DFT results

natroxalate (NaCO2) (-0.5% [010] uniaxial strain) was studied in GLLB-SC, where its calculated smallest direct gap equals 5.781 eV.

orthorhombic Cd3 Mg2 Te6 Zn1 [C222] (-0.5% [100] uniaxial strain) was studied in revPBE, where its calculated smallest direct gap equals 1.375 eV.

C [Fd-3m] (+2.4% biaxial strain in the (001) plane) was studied in PBEsol0, where its calculated smallest direct gap equals 7.048 eV. Experiment gives unstrained C (Fd-3m) a smallest direct gap of 7.3 eV (ultraviolet reflectance with Kramers-Kronig analysis).

Within GFN1-xTB (tight binding), orthorhombic Mo1 S8 W3 [Imm2] ([001]–[010] shear strain: +1.5%) is found to have a calculated smallest direct gap of 1.603 eV. In the lab, Mo0.25W0.75S2 (alloy, P63/mmc) shows an optical gap of 1.9 eV (1 layer, reflectance contrast at room temperature).

cubic Ge1 Hf1 O6 Sr2 [Fm-3m] was studied in DFT-LDA, where its calculated smallest direct gap equals 4.424 eV.

Within GW (G0W0@PBE), orthorhombic Cl2 Li5 P1 S4 [Amm2] (ε_biax = +1% in the (001) plane) is found to have a calculated smallest direct gap of 4.783 eV.

Within rev-vdW-DF2, orthorhombic Se3 Y2 [Pnma] ((001) plane strained biaxially by +2%, remaining dimensions unchanged) is found to have a calculated smallest direct gap of 0.447 eV.

Within PBE+D3(BJ), trigonal S1 Se5 Sn3 [P3m1] (-1.5% [0001] uniaxial strain) is found to have a calculated smallest direct gap of 0.787 eV. Measurements on unstrained S1 Se5 Sn3 (alloy, P-3m1) find an optical gap of 1.41 eV (300 K, piezoreflectance).